Simulation summary

| Crystal | Space group | Case | Functional | Remark | Result | measured |
|---|---|---|---|---|---|---|
| CsCl-type MgPd | Pm-3m | +1% biaxial strain in the (001) plane | DFT-r2SCAN | - | theoretical density 6.976 g/cm³; average distance from each atom to its closest neighbor 2.725 Å; smallest first-neighbour distance of palladium 2.725 Å; maximum first-shell bond length around palladium 2.725 Å; perpendicular strain ε_⊥ along the (001) normal -3.068 % | - |
| inverse perovskite BaLiF3 | - | - | SCAN | - | cell volume per atom 12.6 A^3/atom | - |
| 1T-PdTe2 | - | +1.2% biaxial strain in the (0001) plane | DFT-PBEsol | without LO-TO splitting | maximum zone-center phonon frequency (no LO-TO splitting) 180 cm⁻¹ | - |
| AlGa2N3 | I-4m2, tetragonal | - | DFT-PBEsol | - | theoretical density 5.208 g/cm³; average distance from each atom to its closest neighbor 1.921 Å; a-axis lattice constant 3.156 Å; cell parameter along the c axis 13.35 Å; average nearest-neighbor distance at the 4-coordinate Ga site 1.947 Å | - |
| Al3Rh | Pm-3m, cubic | - | DFT-PBEsol | - | softest optical mode frequency at q = 0 (negative if unstable) 140.3 cm⁻¹; electron-phonon coupling constant λ 0.316; electronic mean free path at T = 300 K 10.99 nm | - |
| Y2Si | R-3m, rhombohedral | - | DFT (LDA) | - | calculated E_g 0.00 eV | - |
| MgGeO3 ilmenite | - | at 12 GPa | PET-OMAD-S (machine-learned potential) | - | G_H 112.4 GPa; E_Hill 289.6 GPa; elastic modulus C11 417.4 GPa; elastic modulus C12 179.0 GPa; elastic modulus C13 136.5 GPa; elastic modulus C33 332.8 GPa | - |
| NiAs-type SnCu | P63/mmc | at 4 GPa | DFT-PBEsol | - | a-axis lattice constant 4.067 Å; cell parameter along the c axis 4.911 Å; theoretical density 8.604 g/cm³; average distance from each atom to its closest neighbor 2.553 Å; smallest first-neighbour distance of tin 2.650 Å; maximum first-shell bond length around tin 2.650 Å | SnCu (NiAs type, P63/mmc) at ambient pressure: a = 4.198, c = 5.096 Å |
| Mo3Nb | P2/m, monoclinic | - | DFT-PBEsol | - | cell volume per atom 15.8 A^3/atom | - |
| breithauptite (NiSb) | - | at 5 GPa | PET-OMat-S (machine-learned potential) | without LO-TO splitting | maximum zone-center phonon frequency (no LO-TO splitting) 280 cm⁻¹ | - |
| CuBa2O2Br | R-3m, rhombohedral | - | DFT-PBEsol | - | theoretical density 4.933 g/cm³; average distance from each atom to its closest neighbor 2.313 Å; a-axis lattice constant 4.254 Å; cell parameter along the c axis 29.00 Å; average nearest-neighbor distance at the 6-coordinate Br site 3.407 Å | a = 4.281, c = 29.417 Å |
| AlB2-type YB2 | - | - | DFT-r2SCAN | - | ab-plane ρ × λ 11.25 10⁻¹⁶ Ω m²; ρλ figure of merit for c-axis transport 15.29 10⁻¹⁶ Ω m² | - |
| tetragonal LaC2 | - | - | DFT-PBEsol | - | density of states N(E) averaged over approximately E_F ± 0.2 eV 0.336 states/eV per atom; average band velocity magnitude at E_F 7.353 10⁵ m/s; Drude plasma energy ħω_p averaged over directions 5.758 eV; in-plane Drude plasma frequency 5.349 eV; bare c-axis plasma frequency ω_p,c 6.500 eV; directionally averaged resistivity–mean free path product 12.35 10⁻¹⁶ Ω m² | - |
| alpha-GeTe | R3m, rhombohedral | - | HSE06@PBE | - | calculated E_g 0.76 eV | optical gap = 0.5 eV |
| IrAsSe | P213, cubic | - | PET-OMAD-S (machine-learned potential) | - | speed of sound (longitudinal, polycrystalline) 5.131 km s⁻¹; shear sound speed (polycrystalline) 3.021 km s⁻¹; θ_D^el 384.0 K | - |
| cooperite (PtS) | - | - | GW (G₀W₀@PBE) | - | calculated minimum direct energy gap 1.344 eV | optical gap = 0.8 eV (tetragonal, B17, polycrystal) |
| Cd2CaP2 | P-3m1, trigonal | +1.2% biaxial strain in the (0001) plane | PBE+D4 | - | ΔE vs. the undeformed cell 2.744 meV per atom; mean biaxial stress (tension positive) 1.614 GPa | - |
| PbFCl-type LaSF | - | -1.5% biaxial strain in the (001) plane | DFT (LDA) | - | cell volume per atom 17.9 A^3/atom | unstrained LaSF (P4/nmm): volume = 18.96 Å³/atom (diffraction) |
| D019 Rh3Mo | P63/mmc, hexagonal | - | DFT-PBEsol | - | room-temperature resistivity 17.6 μΩ-cm | - |
| cubic Laves phase Mo2Hf | - | - | DFT-r2SCAN | - | density of states N(E) averaged over approximately E_F ± 0.2 eV 0.485 states/eV per atom | - |
| ordered Sn0.25Si0.75 | P3m1, trigonal | on the lattice of GeSi3 | DFT (LDA) | - | density of states N(E) averaged over approximately E_F ± 0.2 eV 0.091 states/eV per atom | - |
| zincblende AlP | F-43m, cubic | +2% biaxial strain in the (001) plane | DFT-r2SCAN | - | cell volume per atom 20.9 A^3/atom | - |
| alpha-NiS | - | - | DFT-PBEsol | - | phonon-induced electrical resistivity parallel to the basal plane at 300 K 52.36 μΩ-cm; 300 K lattice-scattering resistivity along c 28.36 μΩ-cm; electron-phonon coupling constant λ 0.768; electronic mean free path at T = 300 K 3.080 nm | - |
| ordered Ge0.75Si0.25 | P-4m2, tetragonal | +1.5% uniaxial strain along [001] | MS2 | - | ΔE vs. the undeformed cell 1.606 meV per atom; uniaxial tensile stress (negative in compression) 1.668 GPa | - |